compound, space group, system, theory, remark, result, experiment
ordered ZnSiS1.5Te1.5, "C2/m, #12", -, PET-OMAD-S (machine-learned potential), -, volume per atom 21.1 Å³ per atom, -
cadmium sulfide (CdS), "P6_3/mmc, #194", under uniaxial strain of +1% in the [11-20] direction, WC, -, calculated Eg^dir 0.583 eV, unstrained CdS (P63mc): band gap = 2.4 eV (bulk)
monoclinic CuMnO2, -, -, r2SCAN, not the ground state, largest single-site spin moment (m_max) 3.317 Bohr magnetons, "ordered moment = 3.03 μB (for Mn, roughly, at 4 K, by neutron diffraction, on a powder)"
Ir4ZrGa3 intermetallic, "Im-3m, #229", -, PBEsol, -, volume per atom 14.7 Å³ per atom, -
RuNi2Cu2 intermetallic, "C2/m, #12", +3% biaxial strain parallel to (100), PBEsol, -, "near-Fermi-level density of states (DOS, window half-width ≈ 0.2 eV) 1.147 states/eV per atom; degree of spin polarisation around EF -18.92 %; largest single-site spin moment (m_max) 0.931 Bohr magnetons; ΔE vs. the undeformed cell 13.45 meV atom⁻¹; average in-plane stress (σxx + σyy)/2 (tensile > 0) 5.871 GPa", -
ordered Hf0.5Ti0.5N, "P-6m2, #187", -, LDA (VWN), -, calculated band gap 0.00 eV, -
calcium germanide (Ca2Ge), "P6_3/mmc, #194", -, LAK, doubtful: it includes the strain energy of another functional's geometry, formation energy from the elements -0.53 eV per atom, -
titanium niobium nitride (TiNb6N7), "R-3m, #166", -, PET-OMat-S (machine-learned potential), -, bulk modulus K 274 GPa, -
ordered W0.25Mo0.75S1.5Se0.5, "Pm, #6", under uniaxial strain of +0.5% in the [010] direction, r2SCAN+D3(BJ), -, d_max from Se to its first coordination shell 2.528 angstrom; avg. transverse strain εT -0.097 %, -
MgZr2As3Cl, "P4/mmm, #123", -, MACE-MPA-0 (machine-learned potential), without LO-TO splitting, ω_max(Γ) 226 1/cm, -
ordered In0.5Al0.5Sb, "Pmn2_1, #31", -, HSE06@PBE, -, calculated band gap 1.09 eV, -
tantalum tungsten oxide (TaWO4), "P-6m2, #187", +0.75% biaxial strain parallel to (0001), rVV10, -, "near-Fermi-level density of states (DOS, window half-width ≈ 0.2 eV) 0.502 states/eV per atom; average in-plane stress (σxx + σyy)/2 (tensile > 0) 4.362 GPa", -